Calculated properties

r²SCAN gives a B(C) center (next to 6 Hf) in Hf2Ti3Al2C3 (R3m) (1/12 substitution) an a-axis lattice constant of 3.170 Å, a unit cell dimension c of 49.57 Å, a ⟨d⟩ from the doped site to its 6 NNs of 2.279 Å and a change in average atomic volume of 0.722 %.

r²SCAN gives a Zn(Al) center in YGaAl2 (P4/mmm) (1/16 substitution) an a-axis lattice constant of 4.220 Å, a unit cell dimension c of 4.264 Å, a ⟨d⟩ from the doped site to its 12 NNs of 2.988 Å and a change in average atomic volume of -0.188 %.

r²SCAN gives Mg3Cd2HgTe6 (Cm) an a-axis lattice constant of 17.05 Å, a unit-cell parameter b of 4.612 Å and a unit cell dimension c of 10.96 Å.

r²SCAN gives a C(Ni) center in Ba3NiO4 (R-3c) (1/4 substitution) an a-axis lattice constant of 7.795 Å, a unit cell dimension c of 16.68 Å, a ⟨d⟩ from the doped site to its 3 NNs of 1.294 Å and a change in average atomic volume of -0.783 %.

GGA-PBEsol gives IrBi2 (C2/m) an a-axis lattice constant of 12.92 Å, a unit-cell parameter b of 4.103 Å, a unit cell dimension c of 5.865 Å, a calculated density of 13.41 g/cm3, a mean nearest-neighbour (NN) spacing of 2.771 Å and a lattice parameter β (conventional cell) of 103.6 degrees.

r²SCAN predicts that Zn6SeTe5 (Cm) has an a-axis lattice constant of 15.85 Å, a unit-cell parameter b of 4.266 Å and a unit cell dimension c of 10.18 Å.

r2SCAN+rVV10 predicts that a Ge(C) center (site 2 of 2) in C (R-3m) (1/52 substitution) (remark: doubtful: the cells may differ in a second way, such as a distortion that only some of them made, so their differences needn't come from the stated change) has an a-axis lattice constant of 2.472 Å, a unit cell dimension c of 21.23 Å, a ⟨d⟩ from the doped site to its 3 NNs of 1.794 Å and a change in average atomic volume of 5.277 %.

HSE predicts that RbBiF6 (R-3) has an a-axis lattice constant of 7.922 Å and a unit cell dimension c of 8.103 Å. As measured, it has a = 7.71, c = 7.89 Å (powder).

r²SCAN gives an Ag(Ti) center in D019 Ti3Al (1/18 substitution) an a-axis lattice constant of 5.756 Å, a unit cell dimension c of 4.627 Å, a ⟨d⟩ from the doped site to its 12 NNs of 2.879 Å and a change in average atomic volume of 0.083 %.

r²SCAN gives Mg2Ni4C (I41/amd) an a-axis lattice constant of 3.802 Å, a unit cell dimension c of 22.44 Å, a calculated density of 6.050 g/cm3, a mean nearest-neighbour (NN) spacing of 2.082 Å and a shortest nearest-neighbor distance of 1.875 Å.

r2SCAN+D3(BJ) gives a P(Se) center (site 2 of 2) in Ti3S4Se2 (P3m1) (1/8 substitution) an a-axis lattice constant of 3.434 Å, a unit cell dimension c of 17.36 Å, a ⟨d⟩ from the doped site to its 3 NNs of 2.452 Å and a change in average atomic volume of -1.302 %.

r²SCAN gives As substituting for P in Ta4CoP (P4/mcc) (1 in 4) an a-axis lattice constant of 6.133 Å, a unit cell dimension c of 4.982 Å, a ⟨d⟩ from the doped site to its 10 NNs of 2.662 Å and a change in average atomic volume of 1.095 %.

r²SCAN gives Ca2BiSb (R3m) an a-axis lattice constant of 4.932 Å, a unit cell dimension c of 19.39 Å, a calculated density of 5.012 g/cm3, a mean nearest-neighbour (NN) spacing of 3.133 Å and a shortest nearest-neighbor distance of 3.057 Å.

r²SCAN gives orthorhombic LaTiO3 an a-axis lattice constant of 5.604 Å, a unit-cell parameter b of 7.883 Å, a unit cell dimension c of 5.560 Å, a calculated density of 6.348 g/cm3, a mean nearest-neighbour (NN) spacing of 2.100 Å and a shortest nearest-neighbor distance of 2.002 Å. Measurements on it find a = 5.612 Å (polycrystal, powder diffraction, on the paper's own axes).

r²SCAN gives SrBa2NSb (P4/mmm) an a-axis lattice constant of 5.499 Å, a unit cell dimension c of 5.245 Å, a calculated density of 5.214 g/cm3, a mean nearest-neighbour (NN) spacing of 2.909 Å and an average distance between Ba and its 2 nearest neighbours of 2.749 Å.

r²SCAN predicts that NbVW2 (F-43m) has an a-axis lattice constant of 6.309 Å.

r²SCAN predicts that a Sc(Zr) center in Zr3TiWSi3 (P-6c2) (1/12 substitution) has an a-axis lattice constant of 7.755 Å, a unit cell dimension c of 5.285 Å, a ⟨d⟩ from the doped site to its 15 NNs of 3.111 Å and a change in average atomic volume of -0.027 %.

HSE gives AlGeO3 (P-31m) an a-axis lattice constant of 4.817 Å, a unit cell dimension c of 5.793 Å, a calculated density of 4.211 g/cm3, a mean nearest-neighbour (NN) spacing of 1.802 Å and a shortest nearest-neighbor distance of 1.779 Å.

r²SCAN gives a Cr(Ga) center in beta-GaN (x_Cr = 12.5%) an a-axis lattice constant of 4.507 Å, a ⟨d⟩ from the doped site to its 4 NNs of 1.953 Å and a change in average atomic volume of 0.600 %.

r²SCAN gives Ge substituting for Si in Zn2SnSiP4 (I-4) (1 in 5) an a-axis lattice constant of 5.518 Å, a unit cell dimension c of 10.93 Å, a ⟨d⟩ from the doped site to its 4 NNs of 2.337 Å and a change in average atomic volume of 0.514 %.

GGA-PBEsol predicts that FePtPd3Ni3 (P-4m2) has an a-axis lattice constant of 3.695 Å and a unit cell dimension c of 7.529 Å.

r²SCAN predicts that Sc3Ru2Ga (P4/mmm) has an a-axis lattice constant of 3.264 Å, a unit cell dimension c of 9.638 Å, a calculated density of 6.579 g/cm3, a mean nearest-neighbour (NN) spacing of 2.770 Å and an average distance between Sc and its 14 nearest neighbours of 2.999 Å.

r²SCAN gives Al substituting for Zn (site 4 of 7) in MgZn7S5Te3 (Cm) (1 in 14) an a-axis lattice constant of 27.22 Å, a unit-cell parameter b of 4.067 Å, a unit cell dimension c of 6.990 Å, a ⟨d⟩ from the doped site to its 4 NNs of 2.446 Å and a change in average atomic volume of 0.760 %.

r²SCAN predicts that MgTiIrAl (F-43m) has an a-axis lattice constant of 6.215 Å, a calculated density of 8.061 g/cm3, a mean nearest-neighbour (NN) spacing of 2.691 Å and a shortest nearest-neighbor distance of 2.691 Å.

r²SCAN gives ordered Ba0.75Ca0.25Te (P2/c) an a-axis lattice constant of 8.458 Å, a unit-cell parameter b of 9.776 Å and a unit cell dimension c of 8.450 Å.

HSE predicts that an Ir(Ge) center in α-quartz GeO2 (P3121) (1/9 substitution) has an a-axis lattice constant of 5.026 Å, a unit cell dimension c of 5.907 Å, a ⟨d⟩ from the doped site to its 4 NNs of 1.888 Å and a change in average atomic volume of 1.196 %.

r²SCAN gives Ba3LaIn4 (P4/mmm) an a-axis lattice constant of 4.175 Å, a unit cell dimension c of 16.84 Å, a calculated density of 5.715 g/cm3, a mean nearest-neighbour (NN) spacing of 3.577 Å and an average distance between Ba and its 8 nearest neighbours of 3.700 Å.

GGA-PBEsol predicts that a Mn(Fe) center (next to 4 Fe and 4 Ni) in Fe6Co2PtNi (P4mm) (x_Mn = 16.7%) has an a-axis lattice constant of 2.737 Å, a unit cell dimension c of 15.35 Å, a ⟨d⟩ from the doped site to its 8 NNs of 2.417 Å and a change in average atomic volume of -0.235 %.

r²SCAN predicts that a Na(Pb) center in rock-salt PbSe (Fm-3m) (x_Na = 6.25%) has an a-axis lattice constant of 6.147 Å, a ⟨d⟩ from the doped site to its 6 NNs of 3.057 Å and a change in average atomic volume of -1.502 %.

GGA-PBEsol gives a (010) film of In5P4Sb (about 11 Å thick ({110} on the underlying cubic axes)) an a-axis lattice constant of 4.244 Å, a unit-cell parameter b of 5.994 Å, a mean nearest-neighbour (NN) spacing of 2.561 Å and a thickness t measured between outermost atomic centres of 9.031 Å.

r²SCAN predicts that a Fe(Ni) center in Hf3NiSi3 (C2/m) (1/6 substitution) has an a-axis lattice constant of 9.761 Å, a unit-cell parameter b of 3.808 Å, a unit cell dimension c of 12.74 Å, a ⟨d⟩ from the doped site to its 4 NNs of 2.301 Å and a change in average atomic volume of -0.049 %.

r²SCAN predicts that Ni substituting for Pd in YPdGe2 (C2/m) (1 in 8) (remark: doubtful: the cells may differ in a second way, such as a distortion that only some of them made, so their differences needn't come from the stated change) has an a-axis lattice constant of 16.84 Å, a unit-cell parameter b of 8.697 Å, a unit cell dimension c of 4.307 Å and a change in average atomic volume of -1.290 %.